{"compound": "lead sesquioxide", "space_group": "P21/c", "measured": "formation enthalpy = -1.019 eV/atom (298 K)", "method": "HSE06, corrected for spin-orbit coupling", "energy of formation [eV per atom]": -0.77}
{"compound": "RbSb", "space_group": "P212121", "measured": "formation enthalpy = -100 kJ/mol (298.15 K, National Bureau of Standards selected value)", "method": "vdW-DF2", "energy of formation [eV per atom]": -0.52}
{"compound": "corundum-type titanium(III) oxide", "space_group": "R-3c", "measured": "formation enthalpy = -1570 kJ/mol, or -3.25 eV/atom (298 K)", "method": "MS2", "energy of formation [eV per atom]": -3.02}
{"compound": "1T-NiTe2", "space_group": "P-3m1", "measured": "formation enthalpy = -21 kcal/mol, or -0.304 eV/atom (298 K)", "method": "rev-vdW-DF2", "energy of formation [eV per atom]": -0.24}
{"compound": "Fe2As", "space_group": "P4/nmm", "method": "DFT-PBE", "energy of formation [eV per atom]": -0.06}
{"compound": "rock-salt lithium bromide", "space_group": "Fm-3m", "measured": "formation enthalpy = -350.9 kJ/mol (298 K)", "method": "optB88-vdW", "energy of formation [eV per atom]": -1.65}
{"compound": "δ-MoN", "space_group": "P63mc", "measured": "MoN (phase not stated): formation enthalpy = -17 kcal/mol", "method": "RPBE", "energy of formation [eV per atom]": -0.23}
{"compound": "demicheleite-(I) (bismuth sulfoiodide)", "space_group": "Pnma", "measured": "formation enthalpy = -116.3 kJ/mol (powder, 298 K, decomposition pressure measurements)", "method": "vdW-DF-cx", "energy of formation [eV per atom]": -0.45}
{"compound": "body-centered tetragonal niobium dioxide", "space_group": "I41/a", "measured": "formation enthalpy = -790 kJ/mol", "method": "r²SCAN+D3", "energy of formation [eV per atom]": -2.79}
{"compound": "NdIr2", "space_group": "Fd-3m", "measured": "formation enthalpy = -203 kJ/mol (give or take 0.016, by direct synthesis calorimetry)", "method": "PET-OMat (a learned potential that was trained on PBE), at its own relaxed structure and not DFT's", "energy of formation [eV per atom]": -0.70}
{"compound": "praseodymium hexaboride", "space_group": "Pm-3m", "method": "DFT-PBEsol", "energy of formation [eV per atom]": -0.48}
{"compound": "nickel tungstate", "space_group": "P2/c", "measured": "formation enthalpy = -1127 kJ/mol", "method": "r²SCANh", "energy of formation [eV per atom]": -2.08}
{"compound": "B2 ZrRu", "space_group": "Pm-3m", "measured": "formation enthalpy = -137 kJ/mol (calorimetry)", "method": "hybrid DFT (HSE06)", "energy of formation [eV per atom]": -0.89}
{"compound": "iron orthosilicate", "space_group": "Pnma", "measured": "formation enthalpy = -1478.2 kJ/mol (fayalite, 298.15 K)", "method": "DFT (r2SCAN)", "energy of formation [eV per atom]": -2.02}
{"compound": "CaMg2", "space_group": "P63/mmc", "measured": "formation enthalpy = -40.2 kJ/mol (Laves phase, 298 K, Sn solution calorimetry)", "method": "RPBE", "energy of formation [eV per atom]": -0.12}
{"compound": "layered LiVO2", "space_group": "R-3m", "method": "rVV10", "energy of formation [eV per atom]": -2.42}
{"compound": "zinc-blende boron phosphide", "measured": "formation enthalpy = -29 kcal/mol (cubic, 295 K, from violet phosphorus)", "method": "optB86b-vdW", "energy of formation [eV per atom]": -0.45}
{"compound": "K3Ta2AsS11", "space_group": "Cc", "method": "revTPSS", "energy of formation [eV per atom]": -0.87}
{"compound": "InPS4", "space_group": "I-4", "method": "B3LYP", "energy of formation [eV per atom]": -0.45}
{"compound": "HoPt3", "space_group": "Pm-3m", "method": "MS2", "energy of formation [eV per atom]": -1.02}
{"compound": "cubic Laves phase LaAl2", "space_group": "Fd-3m", "measured": "formation enthalpy = -151 kJ/mol (cubic, 298 K)", "method": "optB88-vdW", "energy of formation [eV per atom]": -0.52}
{"compound": "BaCuSeF", "space_group": "P4/nmm", "method": "vdW-DF2", "energy of formation [eV per atom]": -2.19}
{"compound": "GdAgGe", "space_group": "P-62m", "method": "r²SCAN+rVV10", "energy of formation [eV per atom]": -0.69}
{"compound": "La4FeSb2S10", "space_group": "Pbcm", "method": "BLYP", "energy of formation [eV per atom]": -1.40}